In2Al2PBi3 [Pmm2] | MACE-MPA-0+D3(BJ) (machine-learned potential) | bulk modulus: 49 GPa
LiCrRu2 [Fm-3m] | r²SCAN | bulk modulus: 225 GPa
trigonal tellurium [P3121] | SevenNet-l3i5 (machine-learned potential) | bulk modulus: 25 GPa [lab value: bulk modulus = 24 GPa]
MoHfCN [R3m] | SevenNet-l3i5 (machine-learned potential) | bulk modulus: 331 GPa
ordered Sn0.5Ge0.5 [P63mc] | SevenNet-l3i5 (machine-learned potential) | bulk modulus: 56 GPa
InAlO3 [R3c] | GGA-PBE | bulk modulus: 167 GPa
hcp Cu [P63/mmc] | MACE-MPA-0 (machine-learned potential) | bulk modulus: 130 GPa [lab value: Cu (fcc, Fm-3m): bulk modulus = 137.3 GPa (300 K, resonant ultrasound spectroscopy)]
W2TeO9 [P-3m1] | MACE-MPA-0 (machine-learned potential) | bulk modulus: 183 GPa
SnPd3 [Pm-3m], constrained to the CoPd3 lattice | MACE-MPA-0 (machine-learned potential) | bulk modulus: 274 GPa
AlB2-type tungsten diboride | BLYP | bulk modulus: 287 GPa [lab value: WB2 (P63/mmc): bulk modulus = 349 GPa (powder, ultrasonic)]
CdTiO2Se [P4/mmm] | RPBE | bulk modulus: 98 GPa
Zn7S4Se3 [R3m], ordering with R3m symmetry, 29% of pairs unlike | Stillinger-Weber (force field) | bulk modulus: 83 GPa
Ta2NbC3 [I4/mmm] | GGA-PBEsol | bulk modulus: 337 GPa
SnTi2O6 [C2] | SevenNet-l3i5+D3(BJ) (machine-learned potential) | bulk modulus: 9 GPa
Ti3C2Cr [P63/mmc] | PET-OMat-S (machine-learned potential) | bulk modulus: 214 GPa
GeSi13 [R3] | r²SCAN | bulk modulus: 95 GPa
CsSnBr3 (cesium tin tribromide) [Pm-3m], constrained to the CsSnI3 lattice | PET-OMat-S (machine-learned potential) | bulk modulus: 7 GPa
NbPt3 [Pm-3m] | LDA | bulk modulus: 295 GPa
Rb5Sr2As3 [I4/mmm] | MACE-MPA-0 (machine-learned potential) | bulk modulus: 17 GPa
SnGeSi14 [P-4m2] | SevenNet-l3i5 (machine-learned potential) | bulk modulus: 82 GPa
Na3Li2Cl5 [C2/m] | PET-OMat-S (machine-learned potential) | bulk modulus: 26 GPa
Cs2HgF4 [I4/mmm] | GGA-PBEsol | bulk modulus: 34 GPa
Ge6SeTe5 [Cm] | LDA | bulk modulus: 46 GPa
ordered HgS0.5Se0.5 [P3m1] | Stillinger-Weber (force field) | bulk modulus: 59 GPa
CuScSe2 [I-42d] | PET-OMat-S (machine-learned potential) | bulk modulus: 58 GPa
La4FeRu3Si4 [I-42m] | SevenNet-l3i5 (machine-learned potential) | bulk modulus: 66 GPa
In3P2As [Imm2] | GGA-PBE | bulk modulus: 54 GPa
PbGe7 [P3m1] | GGA-PBEsol | bulk modulus: 58 GPa
rock-salt tin(II) sulfide | LDA | bulk modulus: 66 GPa [lab value: SnS (alpha): bulk modulus = 36.6 GPa]
MnP-type nickel monosilicide | GGA-PBE | bulk modulus: 167 GPa [lab value: bulk modulus = 165 GPa (powder, 300 K, synchrotron X-ray diffraction in a diamond anvil cell)]
fluorite-type PtSn2 [Fm-3m] | GGA-PBE | bulk modulus: 88 GPa
BaAg2S2 [P-3m1] | GGA-PBEsol | bulk modulus: 62 GPa